First-principles data

formula & space group & functional & stiffness matrix element C44 [GPa] & polycrystalline Poisson's ratio ν (Hill average) & longitudinal sound speed in the polycrystalline material [km s⁻¹] & transverse acoustic velocity v_T in polycrystalline form [km s⁻¹] & Debye temperature (elastic) [K] & lab value \\
\hline
gold & - & revPBE & 37.78 & 0.413 & 2.993 & 1.151 & 146.6 & C44 42 GPa (cubic, single crystal, 296.5 K), Poisson's ratio 0.44 (fcc), longitudinal speed of sound 3.24 km/s (polycrystal, 295 K), transverse speed of sound 1.2 km/s (polycrystal, 295 K), Debye temperature 165 K (compiled low-temperature limit) \\
ScTaC2 & R-3m & SevenNet-0 (machine-learned potential) & 151.3 & 0.284 & 6.860 & 3.766 & 545.1 & - \\